First-principles data

GGA-PBEsol gives hexagonal GdYN₂ (No. 187) a lowest Γ-point phonon frequency excluding acoustic modes (imaginary reported as negative) of -86.89 1/cm.
PBE0 gives Ge-I a calculated E_g of 0.76 eV.
HSE06 hybrid DFT gives a sheet of WMoS4 (+0.75% biaxial strain in its plane) an electron affinity of 4.02 eV.
GGA-PBEsol gives trigonal Cr₂Te₃ (No. 163) (biaxially strained by +1% in the (0001) plane) a near-E_F spin polarization of 56.65 %, a max. atomic spin moment m_s of 3.067 μ_B, a strain energy of 1.312 meV per atom and an average of the two in-plane principal stresses (tension taken as positive) of 0.900 GPa. When unstrained Cr2Te3 (trigonal, Cr-deficient NiAs-type, P-31c) is measured, the ordered moment is 2.6 μB (for Cr, neutron diffraction).
PET-OMAD-S (machine-learned potential) predicts that cubic ZrS₂ (No. 225) has a formation energy of -1.38 eV/atom. When ZrS2 (P-3m1) is measured, the formation enthalpy is -135.3 kcal/mol (298 K).
r2SCAN meta-GGA predicts that orthorhombic TaNb₂N₃ (No. 71) has a cell volume per atom of 10.8 Å3/atom.
MACE-MPA-0 (machine-learned potential) gives orthorhombic In₂GaAl₂Sb₅ (No. 44) a formation energy of -0.14 eV/atom.
GGA-PBE gives a two-dimensional crystal of AlBAs₂ an electron affinity of 3.79 eV.
GFN1-xTB (tight binding) predicts that orthorhombic B₂NP (No. 25) (under 1 GPa pressure) has a calculated E_g of 0.67 eV.
rVV10 gives monoclinic MoSe₃ (No. 11) a lowest Γ-point phonon frequency excluding acoustic modes (imaginary reported as negative) of 45.93 1/cm.
rev-vdW-DF2 predicts that trigonal Mo₂SSe₂Te (No. 156) has a harmonic mean of the directional hole effective masses of 1.011 m_e.
DFT-LDA predicts that hexagonal Pb₃C₂Ge (No. 186) (remark: doubtful: it includes the strain energy of another functional's geometry) has a formation energy of 1.25 eV/atom.
DFT-LDA gives trigonal Mo₂Se₃Te (No. 156) (biaxially strained by -0.8% in the (0001) plane) an effective mass of electrons of 0.55 m_e.
optB86b-vdW gives CsCl-type TlBr an effective mass of electrons of 0.20 m_e. In the lab, it shows an electron mass of 0.52 m_e (polaron mass, low temperature, cyclotron resonance).
MACE-MPA-0+D3(BJ) (machine-learned potential) gives Sr2BiTaO6 (P21/c) a bulk modulus B_0 of 118 GPa.
PET-OMAD-S (machine-learned potential) gives rhombohedral SnSiC₂ (No. 160) a lowest Γ-point phonon frequency excluding acoustic modes (imaginary reported as negative) of 163.8 1/cm.
r2SCAN meta-GGA gives monoclinic Ag₅CuSn₂ (No. 6) (uniaxial strain ε = -1% along [010]) a unit cell dimension a of 7.922 angstrom, a lattice constant b of 4.636 angstrom, a c of 7.935 angstrom, a volumetric mass density of 9.656 g/cm³, a mean NN distance of 2.864 angstrom and a d_min(Cu–first shell) of 2.812 angstrom.
GGA-PBEsol gives monoclinic PbGe₅ (No. 4) (biaxially strained by -1% in the (001) plane) (remark: doubtful) a strain energy of 1.681 meV per atom.
PET-OMat-S+D3(BJ) (machine-learned potential) gives trigonal MgS (No. 156) (biaxially strained by +2% in the (0001) plane) a cell volume per atom of 22.7 Å3/atom. As measured, unstrained MgS (Fm-3m) has a volume of 17.61 Å³/atom (diffraction).
PET-MAD-S 1.6 (machine-learned potential) predicts that tetragonal YLuAl₄C₄ (No. 83) has a lowest Γ-point phonon frequency excluding acoustic modes (imaginary reported as negative) of -98.25 1/cm.
DFT-LDA predicts that a two-dimensional crystal of MoS₂ (constrained to the TaS₂ lattice) has a workfunction of 5.45 eV.
SevenNet-0 (machine-learned potential) gives rhombohedral MgHfO₃ (No. 161) a formation energy of -3.22 eV/atom.
GLLB-SC predicts that trigonal CsAu₃O₂ (No. 164) has a calculated E_g of 3.33 eV.
GGA-PBEsol gives cubic MoCo₂ (No. 227) an elastic stiffness c44 of 148.3 GPa, a max. atomic spin moment m_s of 0.529 μ_B, a VRH Poisson's ratio of 0.282, a speed of sound (longitudinal, polycrystalline) of 6.689 km s⁻¹, a polycrystalline transverse sound velocity of 3.686 km s⁻¹ and a Debye temperature Θ_D from the average sound velocity of 539.9 K.
PET-OMAD-S (machine-learned potential) gives GaAl3N4 (P-43m) (-2% biaxial strain in the (001) plane) a strain energy of 7.455 meV per atom and an average of the two in-plane principal stresses (tension taken as positive) of -5.741 GPa.
PBE+D3(BJ) gives rhombohedral Bi2Se3 (R-3m) a cell volume per atom of 28.2 Å3/atom. Experimentally, it has a volume of 28.38 Å³/atom (diffraction).
PET-OMat-S (machine-learned potential) predicts that IrCo2 (Immm) has a G_H of 130.8 GPa, an aggregate Young's modulus Y (VRH) of 273.5 GPa, a VRH Poisson's ratio of 0.046, a speed of sound (longitudinal, polycrystalline) of 4.370 km s⁻¹, a polycrystalline transverse sound velocity of 3.015 km s⁻¹ and a Debye temperature Θ_D from the average sound velocity of 427.5 K.
BLYP predicts that hexagonal Mg₂Ag₃In₃ (No. 187) has a formation energy of -0.06 eV/atom.
GFN1-xTB (tight binding) gives trigonal W₂Mo₂S₃Se₅ (No. 156) (biaxially strained by +0.75% in the (0001) plane) an effective mass of electrons of 0.91 m_e.
r2SCAN meta-GGA predicts that orthorhombic RuCoPdSi₆ (No. 44) has an electronic density of states near the Fermi level (within about 0.2 eV) of 0.194 states/eV per atom.
GGA-PBEsol predicts that monoclinic Se (No. 12) (under 4 GPa pressure) (remark: doubtful: the k-mesh, or the interpolation on it, may be too coarse) has an electronic density of states near the Fermi level (within about 0.2 eV) of 0.166 states/eV per atom.
GGA-PBE gives tetragonal BaFe₂As₂ (No. 139) (uniaxial strain ε = +3% along [110]) (remark: doubtful) an electronic density of states near the Fermi level (within about 0.2 eV) of 0.599 states/eV per atom, a strain energy of 6.453 meV per atom and a σ_uniaxial (tensile > 0) of 3.564 GPa.